With r2SCAN, we obtain for Cs2SnBr6 (Fm-3m) (on the lattice of Cs2SnCl6) a mean NN distance of 2.851 Å and an average first-shell bond length around the Br site of 2.607 Å.
With PBE, we obtain for barium ferroniobate (Amm2, #38) a largest Fe–ligand distance in the first coordination shell of 2.267 Å.
Calculations on Sr$_3$Sn$_2$O$_7$ (Cmcm, #63) with r2SCAN yield a formation enthalpy of -2.61 eV atom⁻¹.
With PET-MAD-S 1.6 (machine-learned potential), we obtain for smithsonite (ZnCO3) (R-3c) (-3.6% uniaxial strain along [0001], other dimensions held) an energy difference ΔE with respect to the unstrained lattice of 6.161 meV/atom and a σ$_{uniaxial}$ (tensile > 0) of -6.061 GPa.
Calculations on WO3 (Pm-3m) (+3% biaxial strain in the (001) plane, other dimensions held) with PBEsol yield a lowest ω$_{opt}$(Γ) (< 0 if imaginary) of -390.8 1/cm.
With PBEsol, we obtain for MgNd$_2$Cu$_2$ (P4/mbm, #127) (biaxially strained by -1.6% in the (001) plane) a net spin moment of 1.50 μB/atom.
With PBEsol, we obtain for BaSnS$_2$ (R$\bar{3}$m, #166) a lowest ω$_{opt}$(Γ) (< 0 if imaginary) of 40.47 1/cm.
Calculations on LiAgF2 (Pmn21) with SevenNet-0+D3(BJ) (machine-learned potential) (remark: doubtful: it relaxed to a cell whose proportions differ from the given one's by over 8%) yield an atomic volume of 13.0 Å³ per atom.
With BLYP+D3, we obtain for NaMg$_4$LaP$_4$ (P2/m, #10) a harmonic average of the effective mass of holes over crystal directions of 0.373 mₑ.
Measurements on CdTiO3 (Pna21) find a volume of 11.03 Å³/atom (diffraction). With PBEsol, we obtain for cadmium metatitanate (Pnma, #62) an atomic volume of 10.9 Å³ per atom.
Calculations on Sr$_2$ZrTiO$_6$ (Amm2, #38) with PBEsol+U yield a conduction-band effective mass of 0.70 mₑ.
With revPBE, we obtain for Li$_2$CuW$_2$O$_8$ (P$\bar{1}$, #2) (+3% strain along [100], no Poisson relaxation) a conduction-band effective mass of 1.33 mₑ.
Calculations on M'-type yttrium orthotantalate (biaxially strained by -2.25% in the (001) plane) with PBE yield a harmonic average of the effective mass of holes over crystal directions of 1.855 mₑ, an energy difference ΔE with respect to the unstrained lattice of 10.85 meV/atom and an average of the two in-plane principal stresses (tension taken as positive) of -6.351 GPa.
Calculations on TiNbN$_2$ (P$\bar{6}$m2, #187) with PBE yield a formation enthalpy of -1.28 eV atom⁻¹.
Calculations on Ag$_2$AlGaS$_4$ (I$\bar{4}$, #82) with MS2 yield a formation enthalpy of -0.65 eV atom⁻¹.
Experiment gives PbO2 (P42/mnm) a volume of 13.88 Å³/atom (diffraction). With MACE-MPA-0 (machine-learned potential), we obtain for β-plumbic oxide (P4$_2$/mnm, #136) an atomic volume of 14.9 Å³ per atom.
With PBEsol, we obtain for In$_2$GaSb$_3$ (P3m1, #156) an atomic volume of 32.6 Å³ per atom.
With PET-OMat-S (machine-learned potential), we obtain for Co$_2$CuAg (P3m1, #156) a lowest ω$_{opt}$(Γ) (< 0 if imaginary) of 60.79 1/cm.
With PBE, we obtain for rocksalt potassium bromide (Fm$\bar{3}$m, #225) (external pressure of 1 GPa) a harmonic average of the effective mass of holes over crystal directions of 1.263 mₑ.
Calculations on ZnFeO$_2$ (P4/mmm, #123) with PBEsol yield an atomic volume of 9.8 Å³ per atom.
With LDA, we obtain for Ti$_3$Mn$_3$InAs (Amm2, #38) a net spin moment of 0.54 μB/atom.
With PBE+U, we obtain for Eu$_2$Au$_6$Al$_3$ (R$\bar{3}$c, #167) a calculated band gap on the k-point mesh, which may exceed the true gap (0 if below 0.1 eV) of 0.00 eV.
With PBE, we obtain for Li$_3$SeS$_2$ (P4/mmm, #123) a D(E) averaged from about 0.2 eV below to about 0.2 eV above E$_F$ of 0.311 states/eV per atom.
With PBEsol, we obtain for Ta$_3$IrSi$_4$ (Pm, #6) a D(E) averaged from about 0.2 eV below to about 0.2 eV above E$_F$ of 0.367 states/eV per atom.